Computed values

crystal, space group, case, functional, volume per atom [Å3/atom], lab value
wurtzite BeSe, -, +1.5% (0001) biaxial strain, GGA-PBE, 18, -
Mn6RuPd, P-6m2, -0.75% biaxial strain in the (0001) plane, MACE-MPA-0 (machine-learned potential), 12, -
orthorhombic As1 In1 P1 Sb1, Pmm2, -, PET-OMAD-S (machine-learned potential), 22, -
monoclinic ordered Ge1.5Si1.5N4, C2, -, SevenNet-l3i5 (machine-learned potential), 11, -
orthorhombic Al4 Ir1 Ni1 Ru2, Pmm2, -, GGA-PBEsol, 13, -
Ti2CO2, I-4m2, -, PBE+D3(BJ), 13, -
cubic Li2 Mg1 Sn1, Fm-3m, -, GGA-PBE, 19, -
4H-Si, -, -, GFN1-xTB (tight binding), 22, Si (Fd-3m): volume 20.02 Å³/atom (diffraction)
tetragonal Ca2 Hf3 O9 Pb1, P4/mmm, external pressure of 4 GPa, GGA-PBE, 14, -
orthorhombic Nb2 Ta1, Fmmm, -0.8% (001) biaxial strain, PET-MAD-S 1.6 (machine-learned potential), 18, -
Cu, -, -, GGA-PBEsol, 11, volume 11.81 Å³/atom (diffraction)
hexagonal N1 Zr1, P-6m2, -, PET-OMat-S (machine-learned potential), 12, N1 Zr1 (Fm-3m): volume 11.99 Å³/atom (diffraction)
cubic Ni1 Si2, Fm-3m, -, GGA-PBE, 13, volume 13.17 Å³/atom (diffraction)
alpha-quartz SiO2, P3121, +0.75% biaxial strain in the (0001) plane, PET-OMAD-S (machine-learned potential), 13, unstrained SiO2 (P3221): volume 13.03 Å³/atom (diffraction)
CO2, R32, -, PET-OMAD-S (machine-learned potential), 9, "CO2 (Pa-3): volume 14.82 Å³/atom (150 K, diffraction)"
monoclinic ordered YSc0.5Al0.5N2, P2/m, -, GGA-PBEsol, 12, -